First-principles data

InAl4Sb5 in Imm2, No. 44; PET-OMat-S (machine-learned potential); lowest Γ-point phonon frequency excluding acoustic modes (imaginary reported as negative): 40.89 cm-1; κl,avg (300 K): 14.22 W/(m K); mean κ_lat of the monoisotopic crystal at T = 300 K: 14.35 W/(m K)
CsOsF6 in R-3, -3% uniaxial strain along [1-100]; GAM; largest on-site spin moment: 2.206 μ_B; strain energy per atom: 0.893 meV atom⁻¹; σ_uniaxial (tensile > 0): -0.555 GPa
Ba2Sr2As2O in I4/mmm, No. 139; PBEsol; reciprocal of the direction-averaged inverse hole effective mass: 0.230 m_0; Voigt–Reuss–Hill shear modulus: 29.81 GPa; polycrystalline Young's modulus (Hill): 73.98 GPa; elastic constant C11: 101.2 GPa; elastic constant C12: 24.34 GPa
Zr4AuIn in P2/m; HISS; calculated band-gap energy: 0.00 eV
Zr2Se3Te in P3m1; BEEF-vdW; volume: 29.1 Å^3/atom
Gd3Ag2Al in P4/mmm, No. 123; PBEsol; density of states N(E) averaged over approximately EF ± 0.4 eV: 1.468 states/eV per atom; spin polarization near EF: -40.50 %; highest Γ-point phonon frequency of the simulation cell: 242.1 cm-1; largest on-site spin moment: 7.075 μ_B
Mg3Zn3SnO8 in C2/m, No. 12, on the lattice of Mg3Zn3GeO8; PBEsol (remark: without LO-TO splitting); top zone-centre optical mode: 607 cm-1
BaFe2O6 in P-31m; PET-OMat-S (machine-learned potential) (remark: not the ground state); elastic constant C44: 32.79 GPa; highest Γ-point phonon frequency of the simulation cell: 595.8 cm-1; ν (Hill average): 0.313; longitudinal wave velocity of the polycrystalline aggregate: 5.530 km s⁻¹; aggregate shear-wave velocity VS: 2.887 km s⁻¹; θD from elastic constants: 397.6 K
Hf3Zr5Al4 in Cm, No. 8; r²SCAN; mean separation ⟨d⟩ between zirconium and its 12 closest neighbors: 3.123 Å; mean separation ⟨d⟩ between hafnium and its 12 closest neighbors: 3.115 Å
Mg2Ge4Te3Se3 in Cm, No. 8; HSE06; calculated band-gap energy: 0.89 eV
TaMo4 in I4/m, No. 87, +1.2% biaxial strain in the (001) plane; r2SCAN+SOC; volume: 16.3 Å^3/atom
CsCu3O2 in P-3m1; PBEsol; long-wavelength refractive index n∞ averaged over polarisation directions: 2.226
NiSn in P63/mmc, -0.75% uniaxial strain along [0001]; r²SCAN; density of states N(E) averaged over approximately EF ± 0.2 eV: 0.488 states/eV per atom; mean Fermi speed: 7.487 10⁵ m/s; strain energy per atom: 0.436 meV atom⁻¹; σ_uniaxial (tensile > 0): -1.108 GPa
tetragonal SnTiO3 in P4mm; HSE06; calculated band-gap energy: 2.23 eV [lab value: SnTiO3 (R-3): band gap = 1.82 eV (powder, diffuse reflectance)]
NaLiSeO4 in I-4; r²SCAN (remark: doubtful); reciprocal of the direction-averaged inverse hole effective mass: 7.919 m_0
Li2SOH2 in Pmn21; MACE-MPA-0+D3(BJ) (machine-learned potential); lowest Γ-point phonon frequency excluding acoustic modes (imaginary reported as negative): 94.90 cm-1
LiSrSb in P4/nmm; r²SCAN; heat of formation: -1.13 eV per atom
VMnAl2 in Imm2, No. 44; PBEsol; volume: 12.6 Å^3/atom
Ni2AuCu in Cmmm; LDA; total magnetic moment per atom: 0.06 μB/atom
NaP3 in I4/mcm, No. 140; PBEsol; volume: 23.3 Å^3/atom
Cs4Au4Se2TeS in Imm2, No. 44, on the lattice of Rb4Au4Se2TeS; HSE06; calculated min. direct gap: 2.582 eV
beta-SnTe, +2% biaxial strain in the (111) plane, other dimensions held; PBEsol; calculated band-gap energy: 0.00 eV [lab value: unstrained SnTe (NaCl type, Fm-3m): band gap = 0.3 eV]
InAl3AsSb3 in Amm2; PBEsol (remark: without LO-TO splitting); top zone-centre optical mode: 337 cm-1
Te in P3121, No. 152; r²SCAN; length of lattice vector a: 4.606 Å; unit-cell parameter c: 5.911 Å; ρ: 5.854 g cm⁻³; mean distance to the closest neighbouring atom: 2.833 Å; minimum nearest-neighbour distance for Te: 2.833 Å [lab value: a = 4.458, c = 5.925 Å (diffraction), density = 6.24 g/cm³ (hexagonal-rhombohedral, 293 K)]